Computed values

PET-OMat-S (machine-learned potential) predicts that strontium copper zinc germanide (SrCuZnGe2) (I-4m2) has a bulk modulus of 61 GPa. PBEsol+SOC gives α-oxygen (-1% uniaxial strain along [010]) (remark: doubtful: a reported test of magnetic order or of stability may not show what is said of it) a total magnetic moment per atom of 1.00 Bohr magnetons per atom. PBEsol+SOC predicts that the Pt-Co-Cu compound Pt2Co5Cu (Cmmm) has a density of states N(E) averaged over approximately EF ± 0.2 eV of 1.206 states/eV per atom, a largest local magnetic moment (spin contribution) of 1.656 Bohr magnetons and a maximum on-site orbital magnetic moment (absolute value) of 0.084 Bohr magnetons. DFT (LDA) gives Ni2S3 (nickel(III) sulfide) (R-3) a calculated electronic band gap of 0.00 eV. DFT (PBEsol) gives the Zr-Ru-Co compound ZrRuCo4 (F-43m) (-1% biaxial strain in the (001) plane) a ρ_calc of 9.611 g/cm³, an average nearest-neighbour interatomic distance of 2.468 angstrom, a d_min(Co–first shell) of 2.327 angstrom, a maximum distance from Co to its first-shell neighbors of 2.368 angstrom and a strain along the (001) plane normal of 1.044 %. DFT (r2SCAN) predicts that indium bismuth telluride (InBiTe2) (C2/c) has a ΔHf of -0.13 eV/atom. DFT (r2SCAN) gives RhAgCuAl5 (P3m1) a ρ_calc of 5.502 g/cm³, an average nearest-neighbour interatomic distance of 2.495 angstrom, a lattice parameter a of 4.254 angstrom, a unit-cell edge length c of 7.880 angstrom and an average of the 11 shortest interatomic distances from the Rh site of 2.645 angstrom. DFT (PBEsol) predicts that TiSi2O6 (C2) (remark: doubtful) has an electron band mass of 5.58 m₀. PBEsol+SOC gives BaFeRhO6 (P312) (remark: doubtful) a density of states N(E) averaged over approximately EF ± 0.2 eV of 0.289 states/eV per atom, a largest local magnetic moment (spin contribution) of 1.795 Bohr magnetons and a maximum on-site orbital magnetic moment (absolute value) of 0.015 Bohr magnetons. TPSS gives Cd7ZnS6Se2 (P3m1) an electron band mass of 0.13 m₀. PET-OMAD-S (machine-learned potential) gives Si5CSn4 (R3m) (+1% biaxial strain in the (11-20) plane) a strain energy of 2.127 meV/atom and an average in-plane stress (σxx + σyy)/2 (tensile > 0) of 1.424 GPa. DFT (PBEsol) gives tetragonal tungsten monoboride (+1.5% uniaxial strain along [100]) a cell volume per atom of 10.3 Å³/atom. When unstrained WB (I41/amd) is measured, the volume is 10.27 Å³/atom (diffraction). EAM (force field) predicts that Co (cobalt) (P4132) (-3.6% biaxial strain in the (001) plane, other dimensions held) has a strain energy of 44.21 meV/atom and an average in-plane stress (σxx + σyy)/2 (tensile > 0) of -19.08 GPa. DFT (LDA) predicts that In3PBi2 (P4/mmm) (remark: doubtful: it includes the strain energy of another functional's geometry) has a ΔHf of 0.13 eV/atom. DFT (r2SCAN) predicts that magnesium hafnium nitride (MgHfN2) (P3m1) has a cell volume per atom of 12.4 Å³/atom. DFT (LDA) predicts that lanthanum yttrium tantalum oxide (LaYTa2O8) (C2) (+2% biaxial strain in the (001) plane) has a calculated direct gap Eg,dir of 4.233 eV. DFT (PBEsol) gives vanadium indium nitride (V2InN) (P63/mmc) a density of states N(E) averaged over approximately EF ± 0.2 eV of 0.767 states/eV per atom, a G_VRH of 91.46 GPa, a Hill-averaged Young's modulus of 233.2 GPa, a C11 of 281.6 GPa, a C12 of 104.6 GPa and a C13 of 124.2 GPa. PET-OMat-S (machine-learned potential) predicts that the Pd-Au-Ag-Pb compound Pd3Au2AgPb2 (Amm2) has a bulk modulus of 89 GPa. DFT (r2SCAN) predicts that hexagonal zirconium monoxide (+1% biaxial strain in the (0001) plane) has a lattice parameter a of 5.339 angstrom, a unit-cell edge length c of 3.172 angstrom, a ρ_calc of 6.822 g/cm³, an average nearest-neighbour interatomic distance of 2.195 angstrom, a d_min(O–first shell) of 2.158 angstrom and a maximum distance from O to its first-shell neighbors of 2.270 angstrom. TM predicts that lead magnesium oxide (PbMg2O3) (Immm) (remark: doubtful: it includes the strain energy of another functional's geometry) has a ΔHf of -2.15 eV/atom. optB88-vdW predicts that FeTeSe (P2/m) (remark: doubtful: it includes the strain energy of another functional's geometry) has a ΔHf of -0.24 eV/atom. DFT (PBEsol) predicts that mercury zinc telluride (Hg3ZnTe4) (Amm2) has a bulk modulus of 44 GPa. rev-vdW-DF2 predicts that Ti2ZrSeTe5 (P3m1) (on the lattice of Hf2ZrSeTe5) has a density of states N(E) averaged over approximately EF ± 0.2 eV of 0.507 states/eV per atom. MACE-MPA-0+D3(BJ) (machine-learned potential) predicts that Ga4SeS3 (C2/m) (C2/m order with 50% unlike pairs) has a bulk modulus of 37 GPa. mBEEF predicts that Li3SbSe4 (I4/mmm) has a cell volume per atom of 20.6 Å³/atom. DFT (PBEsol) predicts that niobium palladium cobalt silicide (NbPd2CoSi4) (Pm) has a ΔHf of -0.52 eV/atom. hybrid DFT (HSE06) predicts that ZnZrPd2 (P63/mmc) (remark: without LO-TO splitting) has an ω_max(Γ) of 216 cm^-1. r²SCAN+SOC predicts that Ba4SiGe3 (Cm) (+1.6% uniaxial strain along [010]) has a density of states N(E) averaged over approximately EF ± 0.2 eV of 0.274 states/eV per atom. DFT (PBEsol) predicts that MgZn2O3 (I-4m2) (-1% biaxial strain in the (110) plane) has a lattice parameter a of 3.250 angstrom, a unit-cell edge length c of 13.39 angstrom, a ρ_calc of 4.770 g/cm³, an average nearest-neighbour interatomic distance of 1.969 angstrom, a d_min(Mg–first shell) of 1.964 angstrom and a maximum distance from Mg to its first-shell neighbors of 1.964 angstrom. DFT (PBEsol) gives PdAl2F5 (P4/mmm) (on the lattice of PdTl2F5) a density of states N(E) averaged over approximately EF ± 0.2 eV of 0.068 states/eV per atom. DFT (LDA) gives lanthanum yttrium copper oxide (La2YCu3O6) (C2/m) (-1.5% biaxial strain in the (001) plane) (remark: doubtful) a harmonic average of the effective mass of holes over crystal directions of 1.728 m₀. AM05 predicts that tantalum selenide (Ta2Se3) (P21/m) (+1.5% biaxial strain in the (100) plane, other dimensions held) has a density of states N(E) averaged over approximately EF ± 0.2 eV of 0.470 states/eV per atom.